| compound | symmetry | case | functional | volume [Å³/atom] | experimental value |
|---|---|---|---|---|---|
| CuAu-ordered GaSb0.5As0.5 | P-4m2, No. 115 | +2.25% equibiaxial strain in (100) | PW91 | 28.2 | - |
| chalcopyrite copper indium sulfide | - | +1% equibiaxial strain in (001) | PET-MAD-S 1.6 (machine-learned potential) | 21.3 | unstrained CuInS2 (I-42d): volume = 21.22 Å³/atom (diffraction) |
| beta-germanium telluride | - | - | SCAN | 25.9 | volume = 27.27 Å³/atom (diffraction) |
| HoNi4In2Ge4 | I-42m, No. 121 | - | DFT (PBE) | 17.1 | - |
| CdZnSi2O6 | R3, No. 146 | - | MACE-MPA-0+D3(BJ) (machine-learned potential) | 9.9 | - |
| Ta | Fm-3m | - | r²SCAN+rVV10 | 18.6 | Ta (P-421m): volume = 18.41 Å³/atom (diffraction) |
| PZT 50/50 | P4/mmm, No. 123 | - | DFT-LDA | 12.9 | - |
| Cs2ZrCl3Br3 | R3m, No. 160 | at 3 gigapascals | DFT (r2SCAN) | 29.8 | - |
| Mo3CrN4 | C2/m, No. 12 | at 5 gigapascals | SevenNet-0 (machine-learned potential) | 9.6 | - |
| ordered ZnS0.5Se0.5 | P3m1, No. 156 | -1% equibiaxial strain in (0001) | SevenNet-0 (machine-learned potential) | 21.6 | - |
| KCuH2O2 | Amm2, No. 38 | at 6 gigapascals | PET-MAD-S 1.6 (machine-learned potential) | 10.2 | - |
| barium disilicide | P6/mmm, No. 191 | at 1.5 gigapascals | RPBE | 25.5 | BaSi2 (P6/mmm) at ambient pressure: volume = 26.87 Å³/atom (diffraction) |
| simple cubic bismuth | - | - | optB88-vdW | 36.7 | Bi (R-3m): volume = 34.99 Å³/atom (4 K, diffraction) |
| ordered Al0.5In0.5N | P4/mmm, No. 123 | at 3 gigapascals | DFT (PBE) | 10.9 | - |
| Ru11Mo | Pmm2, No. 25 | +3% uniaxial strain parallel to [100] | MS2 | 13.6 | - |
| NbWMoS6 | Cm, No. 8 | +1.5% equibiaxial strain in (010) | r²SCAN+D3(BJ) | 18.7 | - |
| CoFe | R-3m | - | MACE-MPA-0 (machine-learned potential) | 11.6 | CoFe (Pm-3m): volume = 11.66 Å³/atom (diffraction) |
| Ni4TiAl3 | Im-3m, No. 229 | - | DFT (PBEsol) | 12.1 | - |
| zinc blende gallium antimonide | - | at 2 gigapascals | PET-MAD-S 1.6 (machine-learned potential) | 27.9 | - |
| SnSiO4 | P21 | - | DFT (PBEsol) | 18.0 | - |
| MgAg6 | I4/mmm, No. 139 | - | DFT (PBEsol) | 16.9 | - |
| PtAuIn2Ge2 | R-3m, No. 166 | +1.6% uniaxial strain parallel to [11-20] | DFT (PBE) | 22.1 | - |
| ordered WS0.5Se1.5 | P3m1, No. 156 | -0.75% uniaxial strain parallel to [1-100] | rVV10 | 20.4 | - |
| FePtPd2 | Fm-3m | at 4 GPa | EAM (force field) | 13.4 | - |